| crystal | space group | experiment | functional | volume [Å³ per atom] |
|---|---|---|---|---|
| ordered CdIn1.5Ga0.5S4 | #5 | - | PET-MAD-S 1.6 (machine-learned potential) | 25 |
| rock-salt ZnO | Fm-3m | ZnO (P63mc): volume = 11.90 Å³/atom (298 K, diffraction) | r²SCAN | 10 |